B2 AuZn [Pm-3m], +0.5% uniaxial strain along [111] | PBE+D3 | product of resistivity and electron mean free path in the ab plane 8.327 10⁻¹⁶ Ω m² | ρλ along the c-axis 8.076 10⁻¹⁶ Ω m² | strain energy 0.131 meV atom⁻¹ | applied uniaxial stress (σ > 0 for tension) 0.583 GPa
YGa2 [P6/mmm] | DFT (PBE) | average volume per atom 21 Å³ per atom [expt.: volume 21.10 Å³/atom (diffraction)]
trigonal BeZnS2 [P3m1] | rSCAN (remark: without LO-TO splitting) | highest optical phonon frequency at Γ 563 cm^-1
rhombohedral RbO3Br [R3m] | MACE-MPA-0 (machine-learned potential) (remark: doubtful: it relaxed to a cell whose proportions differ from the given one's by over 8%) | C44 10.41 GPa | ν (Hill average) 0.260 | polycrystalline longitudinal elastic wave velocity vl 2.940 km/s | polycrystalline shear wave velocity 1.674 km/s | Debye temperature ΘD from the average sound velocity 202.5 K
cristobalite-type boron phosphate, +3% biaxial strain in the (100) plane | DFT (PBEsol) | strain energy 11.04 meV atom⁻¹ | half-trace of the in-plane stress tensor (compression negative) 5.530 GPa
3C-silicon carbide | optB88-vdW | hole conductivity effective mass (directional harmonic mean) 0.504 m_e [expt.: hole mass 0.45 m_e (3C)]
monoclinic NbMo [P21/m] | PET-OMAD-S (machine-learned potential) | modulus of rigidity (Hill average) 59.66 GPa | aggregate Young's modulus Y (VRH) 162.9 GPa | ν (Hill average) 0.365 | polycrystalline longitudinal elastic wave velocity vl 5.407 km/s | polycrystalline shear wave velocity 2.492 km/s | Debye temperature ΘD from the average sound velocity 329.5 K [expt.: Nb0.5Mo0.5 (alloy, bcc, Im-3m): Debye temperature 380 K (calorimetric)]
tetragonal TiTaCN [P4/mmm] | DFT-LDA | ΔHf -1.4 eV per atom
cubic ordered Cs0.25Rb0.75F [Pm-3m] | DFT (PBE) | me* 0.46 m_e
cubic cobalt monogermanide [Pm-3m] | AM05 | average volume per atom 12 Å³ per atom
TiAl2 [Cmmm] | EAM (force field) | average volume per atom 17 Å³ per atom [expt.: volume 16.09 Å³/atom (diffraction)]
tetragonal KLiTe [P4/nmm], at 4 GPa | mBJ+SOC (remark: doubtful) | me* 0.74 m_e
tetragonal W2PtAl5 [P4/mmm] | DFT (PBEsol) | ΔHf -0.2 eV per atom
beta-lithium aluminide, at 5 GPa | DFT (PBEsol) | lattice constant a 6.143 Å | density ρ 1.944 g cm⁻³ | mean nearest-neighbor separation 2.660 Å | distance from aluminum to the closest atom in its first coordination shell 2.660 Å | longest Al bond length in the first coordination shell 2.660 Å | (V − V0)/V0 -8.165 % [expt.: LiAl (δ, cubic, Fd-3m) at ambient pressure: density 1.725 g/cm³; LiAl (Fd-3m) at ambient pressure: a = 6.36 Å]
TiNi2Zr [Fm-3m], on the lattice of TiNi2Al | SevenNet-0 (machine-learned potential) (remark: without LO-TO splitting) | highest optical phonon frequency at Γ 248 cm^-1
LaAlSi [P-6m2] | DFT (PBE) | ΔHf -0.7 eV per atom